First-principles data

orthorhombic AcRhS3 (actinium rhodium sulfide) [Pnma, no. 62] by G0W0 from r2SCAN (with r2SCAN's spin-orbit coupling added) => theoretical direct bandgap Eg,dir (G0W0 with SOC) 1.63 eV, theoretical minimum direct gap minus fundamental gap from G0W0 with spin-orbit coupling 0.08 eV
CoTeO4 [I41md] by r2SCAN+U => altermagnetic (AM) stabilisation energy ΔE = min(E_non-AM) − min(EAM) -5.0 meV per magnetic atom
Cu2In2O5 [P21212] by r2SCAN+U => mean atomic volume 12.0 Å3/atom [measured: Cu2In2O5 (Pna21): volume = 11.85 Å³/atom (diffraction)]
orthorhombic Mo-Co compound MoCo [Cmme, no. 67], (113) slab by r²SCAN => γ_surf 2.60 J/m^2
hexagonal MgSn5N4 (magnesium tin nitride) [P-6m2, no. 187] by r2SCAN+rVV10 => E_f -0.16 eV/atom
tetragonal Sn2SiO4 [P-4m2, no. 115] by r2SCAN+rVV10 => mean atomic volume 18.0 Å3/atom
Zn2Ru2O5 [Pca21] by r²SCAN => theoretical minimum direct energy gap 0.31 eV
tetragonal Ba4CuO4 (barium copper oxide) [I4/mmm, no. 139], non-spin-polarized by r²SCAN => ρ_calc 6.14 g/cm^3, crystal binding energy relative to isolated atoms 5.02 eV/atom, DOS(EF) 0.055 per eV per atom